Computed values

[G0W0 from r2SCAN] rhombohedral NaVF6 in R-3, #148: min. Eg^dir (G0W0, r2SCAN start) = 7.09 eV, offset of the smallest direct gap above the band gap in G0W0 starting from r2SCAN = 0.01 eV
[r2SCAN+rVV10] orthorhombic Sr2PdO3 in Immm, #71: average volume per atom = 15 Å³/atom; vs measured: volume = 15.10 Å³/atom (diffraction)